{"formula": "In2NP", "sg": "#156", "xc": "PBEsol", "volume [Å³ per atom]": 20.1}
{"formula": "NaMgSb", "sg": "#129", "xc": "LAK", "volume [Å³ per atom]": 27.8, "experiment": "volume = 27.57 Å³/atom (diffraction)"}
{"formula": "GaAlAs2", "sg": "#11", "xc": "LDA", "volume [Å³ per atom]": 22.7}
{"formula": "BaIr2Ni", "sg": "#160", "xc": "HSE06", "volume [Å³ per atom]": 22.3}
{"formula": "plattnerite (lead dioxide)", "xc": "HSE06", "volume [Å³ per atom]": 13.8, "experiment": "volume = 13.88 Å³/atom (diffraction)"}
{"formula": "AgGaS2", "sg": "R3m", "xc": "r2SCAN+D3(BJ)", "volume [Å³ per atom]": 18.7, "experiment": "AgGaS2 (I-42d): volume = 21.30 Å³/atom (diffraction)"}
{"formula": "SrMgO2", "sg": "#129", "xc": "r²SCAN", "volume [Å³ per atom]": 13.7}
{"formula": "Zr3ON", "sg": "#148", "xc": "r²SCAN", "volume [Å³ per atom]": 14.4}
{"formula": "CaMg5P4", "sg": "#164", "xc": "r²SCAN", "volume [Å³ per atom]": 20.5}
{"formula": "GeSn2", "sg": "P3m1", "xc": "HSE06", "volume [Å³ per atom]": 31.1}
{"formula": "CaMgIn", "sg": "P4/nmm", "xc": "PET-OMAD-S (machine-learned potential)", "volume [Å³ per atom]": 27.1}
{"formula": "Ti3VC2Ge2", "sg": "P3m1", "xc": "HSE06", "volume [Å³ per atom]": 12.7}